DFT results

monoclinic HfO2, treated as non-magnetic by DFT (r2SCAN) -> volume 11.5 Å³/atom; vs lab value: HfO2 (P21/c): volume = 11.53 Å³/atom (diffraction)
Ti4MoB2HTe (space group I4/mcm) by DFT (r2SCAN) -> volume 12.6 Å³/atom
Ba3SrCa2Mo2O12 (space group P-4m2, tetragonal) by hybrid DFT (HSE06) -> volume 14.5 Å³/atom
VB2 (space group C2/m, monoclinic) by DFT (r2SCAN) -> volume 7.9 Å³/atom; vs lab value: VB2 (P6/mmm): volume = 7.82 Å³/atom (diffraction)
CuNiTe2 (space group P3m1) by DFT (r2SCAN) -> volume 23.4 Å³/atom
Ti3Au3C2 (space group R-3m, rhombohedral) by DFT (r2SCAN) -> volume 14.0 Å³/atom
gurimite (Ba3V2O8) by DFT (r2SCAN) -> volume 15.9 Å³/atom; vs lab value: volume = 15.79 Å³/atom (diffraction)
ZnFe7Si4O16 (space group P2_1/c, monoclinic) by r²SCAN+U -> volume 11.0 Å³/atom